Calculated properties

wolframite-type InTaO4, uniaxial strain ∥ [010]: -0.5%
functional: PET-MAD-S 1.6 (machine-learned potential)
volume: 12 Å³/atom
measured: unstrained InTaO4 (P2/c): volume 11.98 Å³/atom (diffraction)

Mg2CdZn3O6 in P3m1, +0.8% biaxial strain in the (10-10) plane
functional: r²SCAN
volume: 10 Å³/atom

CuPtCd4 in P4/mmm
functional: LDA
volume: 20 Å³/atom

Y3LuO6 in P3m1
functional: optPBE-vdW
volume: 14 Å³/atom